Simulation summary

formula & symmetry & lab value & functional & result \\
\hline
K$_{2}$BaO$_{2}$ & P$\bar{3}$m1, No. 164 & - & DFT (r2SCAN) & cell volume per atom 21.2 Å3/atom \\
P$_{2}$S$_{18}$ & P$\bar{1}$, No. 2 & - & r2SCAN+D4 & total magnetic moment per atom 0.00 μB per atom \\
SrAc$_{2}$S$_{4}$ & I$\bar{4}$2d, No. 122 & - & DFT (r2SCAN) & volumetric mass density 6.03 g/cm3; energy above the lowest-energy combination of other phases -14 meV/atom; crystal binding energy relative to isolated atoms 5.48 eV/atom \\
rubidium aluminum sulfate & P$\bar{3}$m1, No. 164 & - & DFT (r2SCAN) & formation energy from the elements -2.03 eV/atom \\
CaCo5 & P6/mmm & - & DFT (r2SCAN) & formation energy from the elements 0.08 eV/atom \\
MnZrN & P4/nmm & - & r2SCAN+rVV10 & calculated VBM–CBM gap 0.00 eV \\
BaIBr & Pnma & BaIBr (Pnma): density = 5.2 g/cm³ (single crystal, Eu-doped) & DFT (r2SCAN) & volumetric mass density 5.02 g/cm3; energy above the lowest-energy combination of other phases -41 meV/atom; crystal binding energy relative to isolated atoms 3.90 eV/atom \\
LuScNi$_{2}$ & Pmmn, No. 59 & - & DFT (r2SCAN) & bulk elastic modulus 96 GPa \\
K$_{2}$FeVO$_{5}$ & P2$_{1}$, No. 4 & - & r2SCAN+U & cell volume per atom 18.3 Å3/atom \\
sodium ferrate(IV) & C2/c, No. 15 & Na4FeO4 (P-1): volume = 13.48 Å³/atom (diffraction) & r2SCAN+U & cell volume per atom 13.7 Å3/atom \\
GdFeSi & P4/nmm & - & r2SCAN+rVV10 & formation energy from the elements -0.54 eV/atom \\
K$_{2}$NaMoF$_{6}$ & Fm$\bar{3}$m, No. 225 & volume = 15.36 Å³/atom (diffraction) & r2SCAN+U & cell volume per atom 15.3 Å3/atom \\
MgBeO2 & I-42d & - & DFT (r2SCAN) & total magnetic moment per atom 0.00 μB per atom \\
LaAuAs & P$\bar{3}$m1, No. 164 & - & DFT (PBE) & total magnetic moment per atom 0.00 μB per atom \\
AgTiF$_{6}$ & I4/mmm, No. 139 & - & DFT (r2SCAN) & formation energy from the elements -2.75 eV/atom \\
BaSb2O6 & P-31m & - & r2SCAN+rVV10 & volumetric mass density 5.63 g/cm3; energy above the lowest-energy combination of other phases -132 meV/atom; crystal binding energy relative to isolated atoms 4.90 eV/atom \\
MnI$_{2}$·2H$_{2}$O & Immm, No. 71 & - & r2SCAN+rVV10 & volumetric mass density 3.82 g/cm3; crystal binding energy relative to isolated atoms 3.35 eV/atom \\
Mn$_{2}$CoGa & R$\bar{3}$m, No. 166 & Mn2CoGa (F-43m): saturation moment per atom = 0.5125 μB (polycrystal, 5 K, SQUID VSM magnetisation) & DFT (r2SCAN) & largest atomic magnetic moment 3.49 μB; net magnetization 0.00 T; magnitude of the spin polarization at the Fermi level 0.0 %; min(E$_{non}$-FM) − E$_{FM}$ -100 meV per magnetic atom \\
Li2MnN2H2 & Ima2 & - & r2SCAN+rVV10 & formation energy from the elements -0.55 eV/atom \\
Ba2AsCl & R-3m & - & AFQMC on cohesion (against r2SCAN+rVV10) & AFQMC correction to the cohesive energy -0.26 eV/atom \\
Rb$_{2}$CrBr$_{4}$ & P4/mmm, No. 123 & - & r2SCAN+U & total magnetic moment per atom 0.00 μB per atom \\
Cs$_{2}$CuBi & Cmcm, No. 63 & - & hybrid DFT (HSE06) & calculated direct band gap 1.48 eV \\
K$_{3}$SrFeO$_{3}$ & Cmcm, No. 63 & - & DFT (r2SCAN) & formation energy from the elements -1.62 eV/atom \\
SrFe$_{2}$O$_{4}$ & C2/m, No. 12 & - & DFT (r2SCAN) & largest atomic magnetic moment 3.46 μB; net magnetization 0.00 T; min(E$_{non}$-FM) − E$_{FM}$ -450 meV per magnetic atom \\
SrSnP & P4/nmm & - & DFT (PBE) & formation energy from the elements -0.76 eV/atom \\
GaAlP$_{2}$ & P6$_{3}$mc, No. 186 & - & r2SCANh & total magnetic moment per atom 0.00 μB per atom \\
metaboric acid & P3$_{1}$, No. 144 & HBO2 (metaborite, cubic, P-43n): density = 2.489 g/cm³ (calculated from X-ray cell) & DFT (r2SCAN) & volumetric mass density 2.71 g/cm3; crystal binding energy relative to isolated atoms 5.44 eV/atom \\
Mn$_{2}$OCl$_{2}$ & I4/mmm, No. 139 & - & r2SCAN+U+rVV10 & largest altermagnetic band splitting 1.71 eV; average altermagnetic (AM) splitting of opposite-spin bands 0.558 eV; energy by which the lowest altermagnetic ordering is favored over its best non-AM competitor 0.1 meV per magnetic atom \\
MgTe2O5 & P42/nbc & - & HSEsol & total magnetic moment per atom 0.00 μB per atom \\
CaAuF$_{7}$ & P$\bar{1}$, No. 2 & - & DFT (PBE) & calculated VBM–CBM gap 1.74 eV \\
K$_{6}$MgSi$_{8}$ & Pnnm, No. 58 & - & DFT (r2SCAN) & cell volume per atom 31.4 Å3/atom \\
NaNi2S3 & P-3m1 & - & r2SCAN+rVV10 & volumetric mass density 3.69 g/cm3; energy above the lowest-energy combination of other phases 37 meV/atom; crystal binding energy relative to isolated atoms 4.02 eV/atom \\